ordered Hf1.5Ti1.5N2 (R32) by PET-OMat-S (machine-learned potential) (remark: without LO-TO splitting) -> highest Γ-point phonon frequency 629 cm-1
purple plague (AuAl2) (Fm-3m) by r2SCAN -> V/N 18.0 Å^3/atom; vs measured: volume = 18.00 Å³/atom (diffraction)
ordered PtGe0.5Si0.5 (Pmc21), under uniaxial strain of +2.4% in the [001] direction by PBE -> calculated bandgap 0.00 eV
NbWS2Te2 (P-6m2), (0001)-plane biaxial strain: -1.2% by rev-vdW-DF2 -> ε⊥ (normal to the (0001) plane) 0.634 %
MgTiCo6C2 (P4/mmm), uniaxially strained by +2% along [100], zero transverse strain by PBEsol (remark: doubtful) -> E_strain 5.557 meV/atom
CdI2, atomically thin sheet, +4% in-plane biaxial strain by vdW-DF2 -> E_vac − E_CBM 4.74 eV
YSe (Fm-3m), in the unit cell of YS by PET-OMat-S (machine-learned potential) -> Voigt–Reuss–Hill shear modulus 29.12 GPa, isotropic Young's modulus in the Voigt–Reuss–Hill (VRH) scheme 81.37 GPa, single-crystal elastic constant C11 322.3 GPa, single-crystal elastic constant C12 36.94 GPa, single-crystal elastic constant C44 0.52 GPa, Hill-averaged Poisson ratio 0.397
beta-Ge3N4, under uniaxial strain of +1.6% in the [0001] direction by PBE (remark: without LO-TO splitting) -> highest Γ-point phonon frequency 855 cm-1; vs measured: unstrained Ge3N4 (Fd-3m): highest zone-centre phonon = 854 cm⁻¹ (polycrystal, Raman)
Mg3Mn (Pm-3m) by PBEsol -> calculated bandgap 0.00 eV
CsRbLi4I6 (C2/m) by PBEsol -> hole conductivity effective mass (directional harmonic mean) 0.700 m_e
open-framework Si (Si24) by PBE -> a-axis length 3.857 Å, unit-cell edge length b 10.76 Å, c lattice constant 12.76 Å, ρ 2.113 g/cm3, mean NN distance 2.356 Å, minimum distance from Si to its nearest neighbors 2.351 Å; vs measured: a = 3.818, b = 10.692, c = 12.637 Å (powder X-ray diffraction, on the paper's own axes), density = 2.163 g/cm³ (Si24)
TaOS (Cmmm), P = 2 GPa by PBE -> DOS within ~0.2 eV of EF 0.500 states/eV per atom